compound	symmetry	functional	frequency of the lowest Γ-point optical mode (negative values denote imaginary frequencies) [cm-1]	ε_∞ (isotropic average)	orientationally averaged refractive index in the long-wavelength limit	birefringence Δn (n_e − n_o)	experimental value
ordered Al₀.₅Ga₀.₅N	R3̄m, #166	PBE	183.6	6.468	2.543	0.016	Al0.5Ga0.5N (alloy, P63mc): electronic permittivity 4.4 (film, in the basal plane, infrared ellipsometry)